With r2SCAN, we obtain for a 2D sheet of NaGaI4 an ionization potential of 6.26 eV.

With rigid-ion Morse (force field), we obtain for monoclinic CaZn3O4 (space group C2/m) an incompressibility of 127 GPa.

Calculations on tetragonal Ti2Ru4RhAl3 (space group P4mm) (under biaxial strain of -1.5% in the (110) plane) with PET-OMAD-S (machine-learned potential) yield a strain energy per atom of 7.666 meV per atom and a mean in-plane normal stress in the tension-positive convention of -6.286 GPa.

With rev-vdW-DF2, we obtain for trigonal PbGe2C (space group P3m1) (P = 2 GPa) a volume of 19.1 A^3/atom.

Calculations on trigonal BiSbTe3 (space group P3m1) (+1.5% axial strain in the [11-20] direction) with MACE-MPA-0+D3(BJ) (machine-learned potential) yield a strain energy per atom of 0.841 meV per atom and a uniaxial stress (tension positive) of 0.546 GPa.

Calculations on a sheet of Bi2InSb3S9 with HSE06@PBE yield a theoretical direct band gap of 1.481 eV.

With PBE, we obtain for rhombohedral IrCo (space group R-3m) (-1.2% axial strain in the [0001] direction) a magnetic moment per atom of 0.00 μB per atom.

Calculations on a 2D sheet of In3GaSe3S with PBE (remark: doubtful) yield an EA of 4.39 eV.

With PBE, we obtain for VReIrPt (space group Pmm2) (-4.5% biaxial strain in the (001) plane) a d_max from Pt to its first coordination shell of 2.863 Å and a lattice strain perpendicular to the (001) planes of 3.497 %.

With PBE, we obtain for TaWC2 (space group R-3m) (+1.2% uniaxial strain along [0001]) a volume of 10.9 A^3/atom.

With rev-vdW-DF2, we obtain for trigonal TaMoS3Se (space group P3m1) (under biaxial strain of -0.8% in the (0001) plane) a lattice parameter a of 3.253 Å, a c-axis lattice parameter of 12.42 Å, a theoretical density of 6.595 g/cm3, an average nearest-neighbor distance of 2.459 Å, a shortest Ta–neighbor distance in the first coordination shell of 2.460 Å and a d_max from Ta to its first coordination shell of 2.463 Å.

Calculations on rhombohedral LiGaS2 (space group R-3m) with PBE yield a theoretical electronic band gap of 1.25 eV. Measurements on LiGaS2 (Pna21) find a band gap of 4.15 eV.

With HSE06@PBE, we obtain for beta-Ga2O3 (space group C2/m) (+2% axial strain in the [010] direction) a theoretical electronic band gap of 3.57 eV. Experimentally, unstrained Ga2O3 (C2/m) has a band gap of 4.9 eV (bulk).

With PBE+U, we obtain for PtFe3Mn4O12 (space group P-1) a highest spin moment of any atom of 4.660 μB.

Calculations on MgCuPCl (space group Pmm2) (+1.5% uniaxial strain along [100], other dimensions held) with PBEsol yield a density of states N(E) averaged over approximately EF ± 0.2 eV of 0.271 states/eV per atom and a ⟨vF⟩ of 4.646 10⁵ m/s.

With r2SCAN, we obtain for rhombohedral Mg5Zn3O8 (space group R3m) (under biaxial strain of -2.25% in the (0001) plane) a theoretical direct band gap of 3.206 eV.

Calculations on monoclinic Pb6CdZnSe8 (space group P2/m) (under biaxial strain of -3% in the (001) plane) with PBE yield a volume of 27.0 A^3/atom.

With r2SCAN, we obtain for CaCo2O4 (space group Pnma) (-0.5% uniaxial strain along [100]) a conduction-band effective mass of 1.85 m0.

With PBEsol+D3(BJ), we obtain for trigonal Ga2AlAs3 (space group P3m1) a theoretical electronic band gap of 0.95 eV.

Calculations on NbP (space group I41md) (-3% uniaxial strain along [110]) with PBEsol (remark: without LO-TO splitting) yield a maximum zone-center phonon frequency (no LO-TO splitting) of 406 cm⁻¹. Experimentally, unstrained NbP (I41md) has a highest zone-centre phonon of 391 cm⁻¹ (single crystal, Raman at room temperature).

Calculations on orthorhombic InNiZrF7 (space group Cmcm) with r2SCAN yield a magnetic moment per atom of 0.20 μB per atom.

With r2SCAN, we obtain for CoZr3O4F6 (space group Fm-3m) a theoretical k-mesh bandgap (can be wider than the actual bandgap, values under 0.1 eV given as 0) of 2.42 eV.

Calculations on Ti2VMoN2 (space group Imm2) (+2% uniaxial strain along [010]) with TPSS yield a density of states N(E) averaged over approximately EF ± 0.2 eV of 0.693 states/eV per atom.

With HSE06@PBE, we obtain for wurtzite GaN (under biaxial strain of +1% in the (0001) plane) a theoretical electronic band gap of 3.09 eV. Experimentally, unstrained GaN (2H, P63mc) has a band gap of 3.4 eV.

Calculations on a sheet of HfSe3 with WC yield an ionization potential of 5.32 eV.

With PBE, we obtain for trigonal Cd2SSe (space group P3m1) a volume of 27.9 A^3/atom.

With vdW-DF-cx, we obtain for rhombohedral BiSbS3 (space group R3m) (-3% axial strain in the [1-100] direction) a volume of 24.7 A^3/atom.

Calculations on Co3Ni3Cd2N2 (space group P4mm) with LDA (remark: doubtful: it includes the strain energy of another functional's geometry) yield an energy relative to the ordered Pmmm structure of -6.103 meV per atom.

With PBE, we obtain for AlBiFe2O6 (space group R3) (remark: doubtful) a theoretical direct band gap of 0.752 eV.

With LDA, we obtain for MnP-type NiGe (shear strain of +3.38% between the [001] and [010] directions) a strain energy per atom of 4.296 meV per atom and a τ_shear of 3.112 GPa.

With r2SCAN, we obtain for WMoO6 (space group P21) (+2.25% uniaxial strain along [100]) a volume of 13.9 A^3/atom.

Calculations on rhombohedral graphite (C) (under biaxial strain of +1% in the (0001) plane) with r2SCAN+rVV10 yield a lattice strain perpendicular to the (0001) planes of 0.230 %.